DFT results

| formula | space group | case | functional | remark | result | experimental value |
|---|---|---|---|---|---|---|
| β-GaS | P63/mmc | +4.5% shear strain between [11-20] and [1-100] | DFT-LDA | - | theoretical bandgap 1.5 eV | unstrained GaS (beta polytype, hexagonal, P63/mmc): band gap 2.53 eV (300 K, photomodulated reflectance) |
| ordered GeTe₀.₅S₁.₅ | C2, No. 5 | uniaxial [010] strain of -1% | revTPSS | - | CBM effective mass 0.42 mₑ | - |
| Pb2AlNbO6 | Fm-3m | on the lattice of Ba2AlNbO6 | GGA-PBEsol | - | C44 100.3 GPa; Poisson's ratio (Voigt–Reuss–Hill average) 0.273; aggregate compressional wave velocity VP 5.582 km/s; polycrystalline transverse sound velocity 3.122 km/s; Debye characteristic temperature from elastic data 446.0 K | - |
| Co3Pb | Cmcm | - | WC | doubtful: it includes the strain energy of another functional's geometry | formation energy 0.4 eV atom⁻¹ | - |
| Co₆Ge₆Hf | P6/mmm, No. 191 | under biaxial strain of +1.6% in the (101̄0) plane, other dimensions fixed | r2SCAN meta-GGA | - | mean distance to the closest neighbouring atom 2.460 Å; shortest Co–neighbor distance in the first coordination shell 2.426 Å; longest Co bond length in the first coordination shell 2.638 Å | - |
| Al₅Sn₂ | C2/m, No. 12 | - | GGA-PBEsol | - | average distance from the Al site to its 12 nearest neighbors 3.053 Å | - |
| In4AlNSb4 | R3m | - | GGA-PBEsol | - | density of states within about 0.2 eV of the Fermi energy 0.198 states/eV per atom | - |
| ordered PbS₀.₈Se₀.₂ | I4/m, No. 87 | - | PET-OMat-S (machine-learned potential) | without LO-TO splitting | maximum zone-center phonon frequency (no LO-TO splitting) 194 cm-1 | - |